Calculated properties

* chalcopyrite-type ZnGeP2: HSE06 hybrid DFT average volume per atom 20.1 Å³/atom; vs expt.: volume 20.05 Å³/atom (diffraction)
* LaIr2Al in R-3m: PBEsol with the coupling to phonons Sommerfeld coefficient 6.19 mJ/(mol K²)